{"formula": "Ca3MnNiO6", "sg": "R-3c", "case": "neutral Ni_Mn center, cell size N_atoms = 44", "xc": "HSE", "remark": "not the ground state", "calculated largest E_g near the Fermi energy [eV]": 3.211, "calculated E_LUMO − E_HOMO [eV]": 3.211, "total spin magnetic moment of the cell [μ_B]": 17, "largest single-site spin moment (m_max) [μ_B]": 2.722}
{"formula": "Rb2ThSnS4", "sg": "P2/m", "xc": "DD-PBE0", "calculated largest E_g near the Fermi energy [eV]": 2.318, "calculated E_LUMO − E_HOMO [eV]": 2.318}
{"formula": "La2ScAlO6", "sg": "R3", "xc": "HSE", "calculated largest E_g near the Fermi energy [eV]": 5.741, "calculated E_LUMO − E_HOMO [eV]": 5.741}
{"formula": "orthorhombic MgGeN2", "sg": "Pna21", "case": "As substituting for N (site 2 of 2), 1 in 16", "xc": "DD-r2SCANH", "calculated largest E_g near the Fermi energy [eV]": 3.886, "calculated E_LUMO − E_HOMO [eV]": 3.886, "experimental value": "MgGeN2 (Pna21): band gap = 4.28 eV (film, optical transmittance)"}
{"formula": "ordered BeHg0.5Zn0.5Se2", "sg": "Cm", "case": "As_Se center (next to 3 Be and 1 Zn), 4.17% As doping", "xc": "HSE", "calculated largest E_g near the Fermi energy [eV]": 1.928, "calculated E_LUMO − E_HOMO [eV]": 0.000}
{"formula": "ScBiTe3", "case": "neutral Sc_Bi center in a sheet, cell size N_atoms = 35", "xc": "DFT-LDA", "calculated largest E_g near the Fermi energy [eV]": 1.260, "calculated E_LUMO − E_HOMO [eV]": 1.260}
{"formula": "Rb2KAs", "sg": "P63/mmc", "xc": "HSE", "calculated largest E_g near the Fermi energy [eV]": 0.500, "calculated E_LUMO − E_HOMO [eV]": 0.500}
{"formula": "SrTlSCl", "sg": "R3m", "xc": "rVV10", "calculated largest E_g near the Fermi energy [eV]": 2.516, "calculated E_LUMO − E_HOMO [eV]": 2.516}